Benchmark for 6H-Ba3HoRu2O9

Volume: lab: 14.50 Å³/atom (diffraction) | calculated: r²SCAN 14.51 Å³/atom